Calculated properties

At the HSE06 level, CsRb<sub>2</sub>Bi [Fm-3m, No. 225] shows a mean atomic volume of 47.4 Å3/atom.

At the r²SCAN+U level, Fe2O3 [Pnnm] shows a mean atomic volume of 12.9 Å3/atom. As measured, Fe2O3 (R-3c) has a volume of 10.06 Å³/atom (diffraction).